With r2SCAN with spin–orbit coupling, we obtain for orthorhombic SbSI (antimony sulfide iodide) (Pnma, orthorhombic) a valence-band spin splitting Δv of 0.00 meV, a spin-splitting coefficient αVB of 0.00 eV Å, a SOC-induced conduction-band spin splitting of 0.00 meV and a conduction band spin splitting parameter αc of 0.00 eV Å. Calculations on monoclinic FeCuAgF6 (C2/c, monoclinic) with r2SCAN+U yield a C11 of 87.2 GPa, a C12 of 54.2 GPa, a C13 of 33.1 GPa, a C22 of 106 GPa, a C23 of 38.5 GPa and a C33 of 43.5 GPa. With r2SCAN meta-GGA, we obtain for hexagonal Mn6CrP4 (P-6m2, hexagonal) a 3d-projected electron count per Cr site in the occupied bands of 5.0, a barycentre of the filled part of the Cr 3d band referenced to the Fermi energy of -2.11 eV, a 3d-projected electron count per Mn site in the occupied bands of 5.9, a barycentre of the filled part of the Mn 3d band referenced to the Fermi energy of -2.50 eV, a 3p-projected electron count per P site in the occupied bands of 3.8 and a barycentre of the filled part of the P 3p band referenced to the Fermi energy of -5.09 eV. Calculations on tetragonal Pd7YTe2 (I4/mmm, tetragonal) with r2SCAN meta-GGA yield a distance between the nearest palladium and tellurium atoms of 2.68 Å, a smallest palladium–palladium separation d_min of 2.90 Å and a distance between the nearest yttrium and palladium atoms of 2.90 Å. Calculations on monoclinic Sn2NpLiBr8 (P2/m, monoclinic) with r2SCAN+rVV10 yield a magnetization M of 0.33 μB per atom. With r2SCAN meta-GGA, we obtain for Y3Fe2Ge3 (Cmcm) a largest local spin moment inside an integration sphere of 2.64 μB and an energy of the most stable non-altermagnetic spin configuration with respect to the most stable altermagnetic one of -60 meV per magnetic atom. Calculations on monoclinic CdCu2Ce2 (C2/m, monoclinic) with r2SCAN meta-GGA yield a smallest copper–copper separation d_min of 2.54 Å, a distance between the nearest copper and cadmium atoms of 2.94 Å and a distance between the nearest cerium and copper atoms of 3.00 Å. With r2SCAN meta-GGA, we obtain for orthorhombic Ni2Mg5Y (Immm, orthorhombic) a distance between the nearest magnesium and nickel atoms of 2.61 Å and a distance between the nearest yttrium and nickel atoms of 2.97 Å. Calculations on C22H24O4S2 (P-1) with r2SCAN+rVV10 yield a C44 of 3.2 GPa, a C55 of 6.5 GPa, a C66 of 4.1 GPa, a C14 of -2.0 GPa, a C15 of -1.5 GPa and a C16 of 1.6 GPa. Calculations on tetragonal AgCu3Ca2As4 (P-4m2, tetragonal) with r2SCAN meta-GGA yield an absorptive part of the interband relative permittivity at 3 eV of 11 and an absorptive part of the interband relative permittivity at 5 eV of 7.4. With r2SCAN+rVV10 shifted to the HSE06 gap, we obtain for monoclinic C11H16Cl3N3OV (P21, monoclinic) a n (E ∥ b, λ = 589 nm) of 1.67, a refractive index at 589 nm normal to the ab plane of 1.72 and a refractive index along the a axis at 589 nm of 1.77. When Fe3Pt (Pm-3m) is measured, the volume is 14.49 Å³/atom (diffraction). With r2SCAN meta-GGA, we obtain for Fe3Pt (R-3m) an average volume per atom of 13.1 Å3/atom. Calculations on cubic Pu3Br3Cl4 (I-43d, cubic) with r2SCAN+rVV10 yield an absolute local spin moment on Pu including SOC of 5.12 μB and a spin contribution to the total magnetic moment with SOC of 16.60 μB per formula unit. Calculations on monoclinic Na3Rb2IO6 (C2/m, monoclinic) with r2SCAN meta-GGA yield an average Bader volume of Rb of 23.3 Å³, an average Bader volume of Na of 9.0 Å³, an average Bader volume of I of 8.8 Å³ and an average Bader volume of O of 16.4 Å³. With r2SCAN+rVV10, we obtain for monoclinic PaAcCa2P4 (P2/m, monoclinic) an electron effective mass at 2° from [101] of 0.29 m_e, a me* along b of 0.37 m_e and an electron effective mass along [10−1] of 1.8 m_e. Calculations on triclinic C15H12N6O3Zn (P-1, triclinic) with r2SCAN+rVV10 yield a ΔE_hull of 384 meV/atom, a crystal binding energy relative to isolated atoms of 4.95 eV/atom and a ρ_calc of 1.61 g/cm3. With r2SCAN meta-GGA, we obtain for monoclinic CoSmC2 (Cc, monoclinic) a 5d-projected electron count per Sm site in the occupied bands of 2.0, a barycentre of the filled part of the Sm 5d band referenced to the Fermi energy of -3.72 eV, a 3d-projected electron count per Co site in the occupied bands of 7.8, a barycentre of the filled part of the Co 3d band referenced to the Fermi energy of -1.84 eV, a 2p-projected electron count per C site in the occupied bands of 3.2 and a barycentre of the filled part of the C 2p band referenced to the Fermi energy of -5.13 eV. Calculations on monoclinic CoLi6OF6 (C2/m, monoclinic) with r2SCAN+U yield a VB1–VB2 splitting in the spin channel of the VBM of 0.59 eV. Calculations on triclinic Al2MgSi6O16 (P1, triclinic) with r2SCAN meta-GGA yield a modulus of rigidity (G) of 32.7 GPa, a Young modulus of 77.0 GPa, a transverse contraction ratio of 0.18, a ρ_calc of 2.42 g/cm3, a bulk modulus (K) of 32.7 GPa and a Ranganathan–Ostoja-Starzewski anisotropy index of 0.99. Measurements on FeCr2O4 (Fddd) find a band gap of 2.5 eV (single crystal, 10 K, optical conductivity onset from reflectivity). Calculations on CaTi2O4-type iron(II) chromite with HSE06 hybrid DFT yield a calculated band gap of 2.41 eV. Calculations on tetragonal NpNa4O5 (I4/m, tetragonal) with r2SCAN meta-GGA yield an electron band mass of 6.80 m_e. Calculations on rhombohedral ThHo3Rb3Te8 (R-3m, rhombohedral) with r2SCAN+rVV10 yield an in-plane (ab) electron effective mass of 0.64 m_e and an electron effective mass along c of 0.90 m_e. With r2SCAN meta-GGA, we obtain for monoclinic SrGa2O4 (strontium gallate) (P21/c, monoclinic) a 4s-projected electron count per Ga site in the occupied bands of 0.5, a gallium 4s band centre (filled states only, valence band top at zero) of -5.17 eV, a 4p-projected electron count per Ga site in the occupied bands of 0.8, a gallium 4p band centre (filled states only, valence band top at zero) of -2.97 eV, a 2p-projected electron count per O site in the occupied bands of 5.1 and an oxygen 2p band centre (filled states only, valence band top at zero) of -1.84 eV. With r2SCAN shifted to the HSE06 gap, we obtain for monoclinic Pu3HgCs2O12 (C2/m, monoclinic) a 589 nm refractive index for polarization 20° off the c-axis of 2.30, a refractive index at 589 nm in a direction 8° from the b axis of 2.36 and an index of refraction at 53° to the a-axis for a wavelength of 589 nm of 2.41. With r2SCAN meta-GGA, we obtain for tetragonal InZn4Pd3La2 (P-4m2, tetragonal) an energy width ΔE of the hyperbolic window of 0.00 eV and a mean imaginary dielectric constant ε₂ due to interband transitions at wavelengths of 800 to 2500 nm of 42. Calculations on TaB (Cmcm) with r2SCAN meta-GGA yield a 5d-projected electron count per Ta site in the occupied bands of 3.9, a barycentre of the filled part of the Ta 5d band referenced to the Fermi energy of -3.53 eV, a 2p-projected electron count per B site in the occupied bands of 2.5 and a barycentre of the filled part of the B 2p band referenced to the Fermi energy of -4.96 eV. When PuS (Fm-3m) is measured, the bulk modulus is 119 GPa. When PuS (face-centered cubic, Fm-3m) is measured, the density is 10.6 g/cm³. With r2SCAN meta-GGA, we obtain for PuS (R-3m) a modulus of rigidity (G) of 55.7 GPa, a Young modulus of 135 GPa, a transverse contraction ratio of 0.21, a ρ_calc of 10.3 g/cm3, a bulk modulus (K) of 75.9 GPa and a Ranganathan–Ostoja-Starzewski anisotropy index of 2.4. Calculations on the Mössbauer hyperfine parameters of 121Sb in hexagonal BeTi6Sb2 (P-62m, hexagonal) with r2SCAN meta-GGA yield an isomer shift at Sb nuclei (InSb standard) of 2.08 mm/s, a quadrupole coupling eQV_zz at the Sb site of -3.04 mm/s, an electric field gradient Vzz at Sb of 6.93 ×10²¹ V/m² and an antimony electric field gradient (EFG) asymmetry parameter of 0.00. With r2SCAN meta-GGA, we obtain for Mg5Rh3 (Cmmm) a ρ × λ (worst axis) of 36.4 ×10⁻¹⁶ Ω m². With r2SCAN meta-GGA, we obtain for HfZrCSe (P-3m1) a PDOS(EF) of hafnium 5d orbitals per eV per atom of Hf of 0.25, a PDOS(EF) of zirconium 4d orbitals per eV per atom of Zr of 0.35, a PDOS(EF) of carbon 2p orbitals per eV per atom of C of 0.028 and a PDOS(EF) of selenium 4p orbitals per eV per atom of Se of 0.023. Calculations on triclinic W2BiO2Cl8 (P-1, triclinic) with r2SCAN+U+rVV10 yield a distance between the nearest tungsten and oxygen atoms of 1.85 Å, a distance between the nearest tungsten and chlorine atoms of 2.33 Å and a distance between the nearest bismuth and chlorine atoms of 2.45 Å. Calculations on tetragonal AuCu2Pt5Y2 (P4/mbm, tetragonal) with r2SCAN meta-GGA yield a ΔEf of -0.79 eV/atom.